Simulation summary

With DFT-PBEsol, we obtain for alpha-GeTe a shear modulus (Hill average) of 33.19 GPa, a Young's modulus (Hill average) of 79.56 GPa, an elastic constant C11 of 105.9 GPa, an elastic constant C12 of 19.16 GPa and an elastic constant C13 of 25.77 GPa. As measured, it has a shear modulus of 20 GPa (resonant ultrasound spectroscopy at room temperature) and a Young's modulus of 58.5 GPa (rhombohedral, ceramic, 300 K, derived from ultrasonic sound velocities).
Calculations on galena (PbS) with DFT-HSE06 yield a computed band gap of 0.92 eV. As measured, it has a band gap of 0.41 eV (bulk).
Calculations on Ni3Ge (Pm-3m) (on the lattice of Ni3Sn) with DFT-PBEsol yield a mean Fermi velocity of 1.276 10⁵ m/s and a largest spin moment on one atom of 0.000 μB.
With DFT-PBE, we obtain for hexagonal Li3Sb (P63/mmc) a hole mass (harmonic mean over directions) of 0.432 m_e.
Calculations on L12 TaCo₃ with DFT-r2SCAN yield a density of states within about 0.2 eV of the Fermi level of 0.673 states/eV per atom, a mean Fermi velocity of 3.131 10⁵ m/s, a Drude plasma energy (mean over directions) of 4.456 eV and a resistivity times mean free path, ρλ (mean over directions) of 10.80 10⁻¹⁶ Ω m².
Calculations on NaYS₂ (R3̄m) (external pressure of 1 GPa) with PET-OMAD-S (machine-learned potential) yield a shear modulus (Hill average) of 35.90 GPa, a Young's modulus (Hill average) of 88.48 GPa, an elastic constant C11 of 110.9 GPa, an elastic constant C12 of 31.94 GPa, an elastic constant C13 of 30.88 GPa and an elastic constant C33 of 89.27 GPa.
With DFT-r2SCAN, we obtain for Ni₃Hf₂S₂ (R3̄m) a volume of 14.6 Å³ per atom.
With DFT-PBEsol, we obtain for vacancy-ordered double perovskite Cs₂TeI₆ a lowest optical phonon at the zone centre (negative if imaginary) of 12.24 cm⁻¹.